Computed values

Calculations on SrAl2Ge2 (P-3m1) with GGA-PBEsol yield a formation enthalpy of -0.42 eV/atom.

Calculations on hexagonal W2TiN3 (P-6m2) with LDA yield an atomic volume of 9.6 A^3/atom.

With GGA-PBEsol, we obtain for Cu (Fm-3m) (+3% uniaxial strain along [111], other dimensions held) a ρ(300 K) of 1.8 uOhm cm. In the lab, unstrained Cu (fcc, Fm-3m) shows a resistivity of 1.7 μΩ cm (bulk).

With PW91, we obtain for δ-AuSn (P63/mmc) (+1.6% biaxial strain in the (11-20) plane, other dimensions held) (remark: doubtful) a total energy per atom referenced to zero strain of 5.699 meV per atom.

With HSE03, we obtain for 2H-GaAgO2 a calculated lowest direct band-gap energy E_dir of 3.220 eV. When GaAgO2 (β, cristobalite structure, Pna21) is measured, the band gap is 2.18 eV.

With GGA-PBEsol, we obtain for B2 AuMg a bulk elastic modulus of 94 GPa.

With GGA-PBEsol, we obtain for tetragonal Zn2HgSeTe2 (I-4m2) a softest optical mode frequency at q = 0 (negative if unstable) of 27.83 1/cm, an isotropic average of the lattice thermal conductivity tensor at room temperature of 1.824 W/m-K, a lattice thermal conductivity perpendicular to the c axis at room temperature of 2.229 W/m-K and a directionally averaged lattice thermal conductivity at room temperature without isotope scattering of 1.844 W/m-K.

Calculations on monoclinic Lu2Si2O7 (C2/m) with LDA yield an atomic volume of 12.3 A^3/atom. Experiment gives Lu2Si2O7 (C2/m) a volume of 12.51 Å³/atom (293 K, diffraction).

Calculations on L12 Pd3Sc with LDA (remark: without LO-TO splitting) yield a highest Γ-point phonon frequency of 223 1/cm.

Calculations on tetragonal SiO2 (I4_1/amd) with LDA (VWN) yield a calculated lowest direct band-gap energy E_dir of 6.899 eV. In experiments on SiO2 (P42/mnm), the optical gap is 8.75 eV (single crystal, 290 K, optical absorption threshold).

Calculations on orthorhombic MoAg (Cmme) with r²SCAN yield an electronic density of states near the Fermi level (within about 0.2 eV) of 0.549 states/eV per atom and a Fermi velocity averaged over the Fermi surface of 6.010 10⁵ m/s.

Calculations on cubic Ag2S (Pn-3m) with LAK yield a calculated lowest direct band-gap energy E_dir of 1.914 eV. Experimentally, Ag2S (P21/c) has a band gap of 1.1 eV (approximate).